First-principles data

| crystal | space group | case | experimental value | theory | calculated minimum vertical band gap [eV] |
|---|---|---|---|---|---|
| orthorhombic Ba<sub>2</sub>In<sub>2</sub>O<sub>5</sub> | - | -1% biaxial strain in the (001) plane | Ba2In2O5 (Ima2): optical gap = 2.94 eV (at an unstated temperature, by diffuse reflectance spectroscopy, on a polycrystal) | DFT-PBEsol | 1.055 |
| CdZn<sub>4</sub>Se<sub>5</sub> | R3m | -1.5% biaxial strain in the (0001) plane | Cd0.2Zn0.8Se (alloy, zincblende, F-43m): band gap = 2.37 eV (film, 300 K, spectroscopic ellipsometry) | r2SCAN+D3(BJ) | 1.413 |